Simulation summary

With revPBE+D3, we obtain for NaCl-type SrS (remark: without LO-TO splitting) a highest Γ-point phonon frequency of 190 cm^-1. As measured, SrS (Fm-3m) has a zone-centre TO phonon of 194 cm⁻¹ (NaCl type).
Calculations on Ni2In-type GaPtMn with r2SCAN+rVV10 yield a formation energy of -0.66 eV per atom.
Calculations on Heusler AlZrNi2 with HSEsol yield a volume of 13.7 Å3/atom.
With PBEsol, we obtain for body-centered cubic Ag3PO4 a length of lattice vector a of 5.976 Å. In the lab, it shows a = 6.004 Å (diffraction structure determination).
With PET-OMAD, Reuss's bound at 300 K, on a structure that the potential relaxed and DFT didn't, we obtain for Ti2InC (P63/mmc) a bulk elastic modulus of 124 GPa. When it is measured, the bulk modulus is 148 GPa (MAX phase).
Calculations on gamma-CuI (F-43m) with BEEF-vdW yield an isotropic shear modulus of 13.2 GPa, an aggregate Young's modulus of 34.9 GPa, a ν (polycrystalline) of 0.321, an elastic stiffness coefficient c11 of 42.6 GPa, an elastic stiffness coefficient c12 of 27.5 GPa and an elastic stiffness coefficient c13 of 27.5 GPa. In experiments on CuI (F-43m), the C11 is 45.1 GPa (sphalerite) and the C12 is 30.7 GPa (sphalerite).
With PBE0, we obtain for triclinic WOF4 (P-1) (remark: it relaxed far from the starting structure) a volume of 19.4 Å3/atom. Measurements on WOF4 (C2/m) find a volume of 14.86 Å³/atom (diffraction).
Calculations on θ-CuAl2 (I4/mcm) with LAK yield a formation energy of -0.12 eV per atom. As measured, it has a formation enthalpy of -9.75 kcal/mol (298 K).
With CAM-B3LYP, we obtain for tetragonal InTlTe2 (on the r2SCAN+rVV10 structure) a computed smallest direct gap of 3.37 eV.
With RPBE, we obtain for fluorite-type Ga2Au a formation energy of -0.24 eV per atom.
With PBE0, we obtain for corundum-type Rh2O3 a computed smallest direct gap of 3.50 eV. As measured, Rh2O3 (III, Pbca) has a band gap of 1.2 eV.
With r2SCAN+D3, we obtain for zinc blende BeTe a formation energy of -0.44 eV per atom.